When NaNbO3 (Pbcm) is measured, the smallest direct gap is 4.45 eV (295 K, spectroscopic ellipsometry). According to GW (G0W0@PBE), NaNbO3 (Pm-3m) has a calculated minimum direct band gap of 3.651 eV. According to WC, Rb2Ag2HfSe4 (C222) has a calculated minimum direct band gap of 1.869 eV. According to WC, Pb5HgSeTe5 (P3m1) has a calculated minimum direct band gap of 0.797 eV. According to HSE06, Pb4STe3 (P4/mmm) (uniaxial strain ε = -1% along [001]) has a calculated minimum direct band gap of 0.589 eV, a strain energy per atom of 1.331 meV per atom and a σ (uniaxial, tension positive) of -1.282 GPa. According to HSE06, Ba4Mg4AsP3O2 (Amm2) (-4.5% biaxial strain in the (010) plane, other dimensions held) has a calculated minimum direct band gap of 0.620 eV and a ⟨σ_∥⟩ (tension positive) of -7.534 GPa. According to HSE06, AsAuF6 (Fm-3m) (same cell size and shape as SbAuF6) has a calculated minimum direct band gap of 2.695 eV. According to HSE06, SrAg2GeS2Se2 (P1) (-2% biaxial strain in the (010) plane) has a calculated minimum direct band gap of 1.251 eV, a strain energy per atom of 3.257 meV per atom and a ⟨σ_∥⟩ (tension positive) of -1.008 GPa. At the r²SCAN+D3(BJ) level, GeH2ClI (Pna21) shows a calculated minimum direct band gap of 3.818 eV. According to SCAN0, C26H16O2 (P21/c) (at 0.5 gigapascals) has a calculated minimum direct band gap of 3.301 eV. At the rVV10 level, C2N2Se3 (Pnma) (at 2 gigapascals) shows a calculated minimum direct band gap of 1.613 eV. At the B3LYP level, sodium lanthanum titanate (NaLaTi2O6) (P4/mmm) shows a calculated minimum direct band gap of 3.918 eV. As measured, CuBS2 (I-42d) has an optical gap of 3.61 eV (at an unstated temperature, by diffuse reflectance, on a powder). According to HSE06, CuBS2 (P21) (-0.75% uniaxial strain along [001]) has a calculated minimum direct band gap of 2.195 eV, a hole effective mass m_h* harmonically averaged over directions of 1.557 m₀, a strain energy per atom of 0.463 meV per atom and a σ (uniaxial, tension positive) of -0.909 GPa. According to PBEsol, SrZnSSe (R3m) has a calculated minimum direct band gap of 1.640 eV. At the HSE06 level, Ca4SeTe3 (Cmmm) shows a calculated minimum direct band gap of 2.218 eV. At the LC-ωPBE level, NaInHfF6 (P312) (remark: doubtful: the run may have ended in a false, metastable or unconverged electronic or spin state) shows a calculated minimum direct band gap of 11.23 eV. According to HSE06, Mg2V2O7 (P-1) (-3% biaxial strain in the (001) plane) has a calculated minimum direct band gap of 4.802 eV, a strain energy per atom of 10.77 meV per atom and a ⟨σ_∥⟩ (tension positive) of -5.082 GPa.